trigonal MgSiN2(11-20) slab (P3m1, no. 156), slab thickness = 9.3 Å | PBE0@PBE | computed band gap 3.73 eV [experimental value: bulk MgSiN2 (Pna21): band gap 5.6 eV (X-ray emission and absorption)]
monoclinic TeSe2 (C2, no. 5) | WC | computed band gap 0.49 eV
tetragonal BaCdAsF(100) slab (P4/nmm, no. 129), slab thickness = 6.6 Å | PBE0@PBE | computed band gap 1.97 eV
rhombohedral Tl3SbS3 (R3m, no. 160) | HSE06@PBE | computed band gap 2.10 eV [experimental value: band gap 1.8 eV]
cubic Mg2Si(110) slab (Fm-3m, no. 225), slab thickness = 6.7 Å | HSE06 | computed band gap 0.29 eV [experimental value: bulk Mg2Si (Fm-3m): band gap 0.78 eV (0 K)]
zinc-blende GaN (F-43m) | PBEsol+D3(BJ) | computed band gap 1.58 eV [experimental value: band gap 3.3 eV (zincblende, 0 K, direct)]
Al2PAs (R3m) | PBE0@PBE | computed band gap 2.69 eV
CdZnTe2, (11-20) thin film, around 9 Å thick, {110} surface in the parent cubic setting, substitutional Se on the outermost Te sites | HSE06@PBE | computed band gap 2.19 eV
tetragonal BaSrHf2O6 (P4/mmm, no. 123) | B3LYP | computed band gap 5.52 eV
triclinic Sc6YGaN8 (P-1, no. 2) | LDA | computed band gap 0.21 eV
orthorhombic Ga2AsCl(100) slab (Pmn2_1, no. 31), slab thickness = 4.0 Å | PBEsol | computed band gap 1.17 eV
trigonal SnGeSi4(11-20) slab (P3m1, no. 156), H-passivated thin film, t = 4.0 Å | HSE06@PBE | computed band gap 2.70 eV
Ca2ZrRuO6 (I4/m) | HSE06 | computed band gap 0.00 eV
galena (PbS) | HSE06 | computed band gap 0.99 eV [experimental value: band gap 0.41 eV (direct)]
LiBO2 (I-42d), (110) surface, 6.0 Å film | HSE06@PBE | computed band gap 6.96 eV [experimental value: bulk LiBO2 (P21/c): optical gap 7.56 eV (vacuum-UV transmission cutoff)]
monoclinic Ag4GeCS6 (Cm, no. 8) | PBE0 | computed band gap 2.20 eV
rhombohedral MnNiTe2(11-20) slab (R-3m, no. 166), slab thickness = 7.6 Å | AM05 (remark: doubtful) | computed band gap 0.00 eV
orthorhombic SnSiO4 (C222_1, no. 20) | HSE06 | computed band gap 4.92 eV
trigonal TaVSn2S6TeSe (P3m1, no. 156) | LDA | computed band gap 0.00 eV
monoclinic ZrTiO4(001) slab (P2/c, no. 13), slab thickness = 5.1 Å | PBEsol | computed band gap 2.64 eV [experimental value: bulk ZrTiO4 (alloy, Pbcn): band gap 3.65 eV (diffuse reflectance at room temperature)]
monoclinic Sn2GeSe6 (C2/m, no. 12), 2D sheet, 1L | PBE+D3(BJ) | computed band gap 0.37 eV
orthorhombic GeC2O6 (C222, no. 21) | HSE06@PBE | computed band gap 6.06 eV
rhombohedral Y2InAlO6 (R3, no. 146) | HSE06@PBE | computed band gap 5.47 eV
tetragonal Sr2ZrTiO6 (I4/m, no. 87) | PBE | computed band gap 2.56 eV